{"formula": "cubic Be3N2", "xc": "an optimally tuned hybrid", "calculated band gap Eg [eV]": 5.4, "expt.": "Be3N2 (Ia-3): band gap = 3.8 eV (film, ellipsometry)"}
{"formula": "Mn5AgGe4", "sg": "P4/nmm", "xc": "r2SCAN", "remark": "the magnetic order is undecided", "highest magnetic moment on any atom [Bohr magnetons]": 3.98, "μ_0M_s [T]": 0.00, "absolute spin polarisation at the Fermi level [%]": 0.00, "energy change from FM to the most stable non-FM ordering [meV per magnetic atom]": -41}
{"formula": "HfRu2Te6", "sg": "Pc", "xc": "r2SCAN+rVV10", "theoretical density [g/cc]": 8.36, "cohesive energy Ec [eV atom⁻¹]": 4.46, "electronic density of states at the Fermi level N(EF) [per eV per atom]": 0.051}
{"formula": "MnGeO3", "sg": "R3c", "xc": "a test of r2SCAN's magnetic order (no splitting calculated)", "remark": "not an altermagnet", "average altermagnetic spin splitting (HSE06) [eV]": 0.000}